HSE06 predicts that wurtzite zinc monosulfide has a computed band-gap energy of 3.4 eV. Experiment gives it a band gap of 3.91 eV (2H, 2 K, gap at Gamma).
r2SCAN gives Cu2HgGeS2Te2 [C2] (on the lattice of Cu2HgSnS2Te2) a computed band-gap energy of 0.0 eV.
HSE06 gives W2NbAl5 [I4/mmm] (with the lattice vectors of Ti2NbAl5) a computed band-gap energy of 0.0 eV.
WC predicts that ScAl3N4 [Amm2] (Amm2 order) has a computed band-gap energy of 2.8 eV.
PBEsol predicts that ZrHf2GeO8 [Cm] has a computed band-gap energy of 3.7 eV.
HSE06 predicts that HfC12 [Fm-3m] has a computed band-gap energy of 0.0 eV.
r2SCAN gives CrB-type niobium monoboride [Cmcm] ((001)-plane biaxial strain: +0.75%) a computed band-gap energy of 0.0 eV. When unstrained NbB (B_f, Cmcm) is measured, the band gap is 0 eV (a metal, no gap).
r2SCAN predicts that calcium dicarbide [I4/mmm] (under an applied pressure of 2 GPa) has a computed band-gap energy of 1.4 eV.
HSE06 gives Au7Cu [I4/mmm] a computed band-gap energy of 0.0 eV.
M06-SX gives Mn2Ga2S5 [P-3m1] (FM ordering) a computed band-gap energy of 1.5 eV. Measurements on Mn2Ga2S5 (P-3m1) find a band gap of 1.58 eV (powder, diffuse reflectance).
r2SCAN gives In2Ga3Al3As8 [P3m1] (P3m1 order with 0% unlike pairs) a computed band-gap energy of 0.7 eV.
LDA+U predicts that SrPbSSe [R3m] has a computed band-gap energy of 1.5 eV.
HSE06 gives ordered In0.4Ga0.6P0.8Sb0.2 [Cm] a computed band-gap energy of 1.5 eV.
rev-vdW-DF2 predicts that germanium carbide [P3m1] ((0001)-plane biaxial strain: -2%) has a computed band-gap energy of 0.0 eV.
PBEsol predicts that NpAlGa [P6/mmm] has a computed band-gap energy of 0.0 eV.
M08-HX gives ordered K0.5Rb0.5CuC2 [P4/mmm] a computed band-gap energy of 5.0 eV.
M05-2X gives MgCd5O6 [P31m] a computed band-gap energy of 4.5 eV.
rSCAN predicts that WPd2NiGe2 [P-4m2] has a computed band-gap energy of 0.0 eV.
PBEsol+SOC predicts that DyCoAl2 [Cmcm] has a computed band-gap energy of 0.0 eV.
PBEsol+DMFT predicts that Cr4CoNiB4 [Pmmm] has a computed band-gap energy of 0.0 eV.
HSE06+D3 gives LaZnGeI [R-3m] (+3.6% biaxial strain in the (0001) plane, other dimensions held) a computed band-gap energy of 1.0 eV.
HSE06 gives Al4NP2As [P3m1] a computed band-gap energy of 0.5 eV.
TASK gives ordered In0.4Al0.6As0.2Sb0.8 [Cm] (with the lattice vectors of Ga2Al3AsSb4) a computed band-gap energy of 1.6 eV.
r2SCAN0 gives ScSb3Se4TeS [Pm] (under an applied pressure of 3 GPa) a computed band-gap energy of 1.1 eV.